Compound & Space group & Case & Functional & Calculated band gap [eV] & expt. \\
\hline
tetragonal BaTiO3 & P4mm & - & PBE & 1.81 & band gap = 3.2 eV \\
HfS$_3$ & P2$_1$/m & isolated sheet, 2 layers & optB86b-vdW & 1.02 & bulk HfS3 (ZrSe3 type, P21/m): optical gap = 2.8 eV (optical absorption) \\
Al$_3$Co$_2$ & C2/m & (100) slab, 7.4 Å film & PBE & 0.00 & - \\
CuY & - & (110) thin film, about 7 Å thick, with Sc for the outermost Y & PBEsol & 0.00 & - \\
HfO$_8$Si$_2$Th & I-4m2 & - & LDA & 4.68 & - \\
CN$_5$Ti$_6$ & C2/m & (010) slab, 13.6 Å film & PBE & 0.00 & - \\
ordered SnSe$_{0.25}$S$_{0.75}$ & Pm & isolated sheet, 1 layer & r2SCAN & 1.17 & SnSe0.25S0.75 (alloy, orthorhombic, Pnma): smallest direct gap = 1.2 eV (film, UV-Vis transmission) \\
Ge$_5$Si & Imm2 & (010) slab, 18.2 Å film, hydrogen-capped & PBE & 0.48 & - \\
I$_3$Sb & - & isolated sheet & PBEsol & 2.17 & - \\
BFe & - & (001) thin film, about 7 Å thick, with Al for the outermost B & PBEsol & 0.00 & - \\
tausonite (O$_3$SrTi) & - & - & HSE06 & 3.34 & band gap = 3.2 eV (cubic perovskite) \\
BiSbSeTe$_2$ & - & isolated sheet & LDA & 0.60 & - \\
Ge$_2$HfN$_4$ & Fd-3m & - & PBE & 2.29 & - \\
ordered Ga$_{0.5}$Al$_{0.5}$BN$_2$ & P3m1 & (11-20) slab, 5.8 Å film & PBE0@PBE & 3.98 & - \\
CIn$_2$NSc$_6$ & Fm-3m & - & optB88-vdW & 0.00 & - \\
As$_2$P$_2$TlY$_3$Zn & Cmm2 & - & GLLB-SC & 1.81 & - \\